First-principles data

At the r²SCAN+SOC level, MgPt4PdSb (P4/mmm) shows a density of states within about 0.2 eV of the Fermi level of 0.373 states/eV per atom. At the r²SCAN-L level, Ti6PdSb (Pm-3, No. 200) shows a density of states within about 0.2 eV of the Fermi level of 0.996 states/eV per atom. According to PBEsol, LaCd2SnGe (I4mm, No. 107) has a density of states within about 0.2 eV of the Fermi level of 0.345 states/eV per atom, a Drude plasma energy (mean over directions) of 4.574 eV, a Drude plasma energy (in the basal plane) of 4.052 eV, a Drude plasma energy (along c) of 5.470 eV, a resistivity times mean free path, ρλ (mean over directions) of 18.76 10⁻¹⁶ Ω m² and a resistivity times mean free path, ρλ (in the basal plane) of 21.59 10⁻¹⁶ Ω m². At the SCAN level, TiTaNbAl (F-43m, No. 216) shows a density of states within about 0.2 eV of the Fermi level of 0.816 states/eV per atom and a mean Fermi velocity of 3.169 10⁵ m/s. At the HSE06 level, TiZr3 (Pm-3m, No. 221) shows a density of states within about 0.2 eV of the Fermi level of 1.194 states/eV per atom and a mean Fermi velocity of 4.605 10⁵ m/s. At the WC level, Mg2PdNi (P4/mmm, No. 123) shows a density of states within about 0.2 eV of the Fermi level of 0.389 states/eV per atom. According to TASK, NbSnS2Se2 (P-6m2, No. 187) (at 0.5 GPa) has a density of states within about 0.2 eV of the Fermi level of 0.612 states/eV per atom. At the rev-vdW-DF2 level, Pb2GeSn (R-3m) shows a density of states within about 0.2 eV of the Fermi level of 0.230 states/eV per atom. At the r²SCAN+SOC level, VAu (P4/nmm, No. 129) (constrained to the TiAu lattice) shows a density of states within about 0.2 eV of the Fermi level of 0.694 states/eV per atom, a largest spin moment on one atom of 0.942 μB and a largest orbital moment on one atom, in size of 0.002 μB. At the SOGGA11 level, Nb4Co (I4/m, No. 87) shows a density of states within about 0.2 eV of the Fermi level of 0.935 states/eV per atom. According to MS-B86bl, Y2ZrN3 (P-3m1) (at 8 GPa) has a density of states within about 0.2 eV of the Fermi level of 0.178 states/eV per atom. According to PBEsol+SOC, D019 Fe3Sn (-1% [1-100] uniaxial strain) has a density of states within about 0.2 eV of the Fermi level of 0.650 states/eV per atom, a largest spin moment on one atom of 2.352 μB and a largest orbital moment on one atom, in size of 0.068 μB. In experiments on unstrained Fe3Sn (P63/mmc), the ordered moment is 2.27 μB (single crystal, for Fe, 2 K, SQUID saturation magnetisation per Fe).